Task: estimate the r²SCAN result for ZrV₂O₇ (R3̄).
Answer: maximum phonon frequency ω_max at the Gamma point (no NAC) 1018 1/cm, Raman shift of the strongest line from 700 to 1400 cm⁻¹ 797 1/cm, Raman efficiency of the most intense line between 700 and 1400 cm⁻¹ 998.1 10⁻⁹ per cm and steradian, Raman area ratio A_peak/A_total (strongest peak within 700–1400 cm⁻¹ over full spectrum) 57 % and total Raman efficiency S_tot in the 700–1400 cm⁻¹ window without LO lines 1284.9 10⁻⁹ per cm and steradian
Measurements on ZrV2O7 (Pa-3) find a highest zone-centre phonon of 1023 cm⁻¹ (powder, 295 K, Raman).

Task: estimate the r²SCAN result for BaO₂ (Pnnm).
Answer: maximum phonon frequency ω_max at the Gamma point (no NAC) 939 1/cm
Measurements on BaO2 (I4/mmm) find a highest zone-centre phonon of 843 cm⁻¹ (powder, Raman).